Simulation summary

## trigonal TlLiF4 (space group P3)
DFT (r2SCAN) results
ρ: 7.25 g/cm^3
formation energy with respect to competing phases: 61 meV atom⁻¹
atomisation energy per atom: 3.56 eV per atom

## Li2AuSn2 (space group I41/amd)
DFT (r2SCAN) results
heat of formation: -0.47 eV per atom

## cubic Cr4Mn3LaO12 (space group Im-3)
hybrid DFT (HSE06) results
atomic volume: 10.1 Å3/atom

## tetragonal CoSrO3 (space group P42/mnm)
r²SCAN+U results
magnetization M: 0.62 Bohr magnetons per atom
experiment: CoSrO3 (cubic perovskite, Pm-3m): saturation moment per atom = 0.5 μB

## Ba2BeP2 (space group Ibam)
DFT (r2SCAN) results
heat of formation: -1.06 eV per atom

## monoclinic CrTlCl3 (space group C2/c)
DFT-PBE results
ρ: 4.34 g/cm^3
formation energy with respect to competing phases: 28 meV atom⁻¹
atomisation energy per atom: 3.11 eV per atom

## monoclinic IrCoDy2O6 (space group P21/c)
DFT (r2SCAN) results
heat of formation: -2.49 eV per atom

## cubic Ga3OsHo (space group Pm-3m)
DFT (r2SCAN) results
remark: 4f moments left out
magnetization M: 0.00 Bohr magnetons per atom

## Sr2Cr(BO3)2 (space group C2/m)
r²SCAN+rVV10 results
ρ: 4.54 g/cm^3
formation energy with respect to competing phases: 100 meV atom⁻¹
atomisation energy per atom: 6.20 eV per atom

## trigonal HfBaRb2Si2O8 (space group P-3m1)
hybrid DFT (HSE06) results
computed bandgap energy: 5.86 eV

## triclinic NH4PBr3Cl (space group P-1)
r²SCAN+D4 results
computed bandgap energy: 3.11 eV

## orthorhombic CoGeO3 (space group Fddd)
r²SCAN+U results
atomic volume: 10.4 Å3/atom
experiment: CoGeO3 (C2/c): volume = 11.11 Å³/atom (diffraction)

## AuMo2S4Br (space group Cmm2)
r²SCAN+rVV10 results
G: 21 GPa
E-modulus: 55 GPa

## monoclinic FeAgLi4Cl8 (space group C2/m)
r²SCAN+U results
heat of formation: -1.52 eV per atom

## cubic TcIrRbF6 (space group F-43m)
DFT (r2SCAN) results
magnetization M: 0.00 Bohr magnetons per atom

## Mn3NiZnGa (space group Amm2)
DFT (r2SCAN) results
highest magnetic moment on any atom: 3.82 μ_B
μ_0M: 1.72 T
magnitude of the spin polarization at the Fermi level: 14 %
ferromagnetic stabilization energy relative to the lowest competing magnetic order: 47 meV per magnetic atom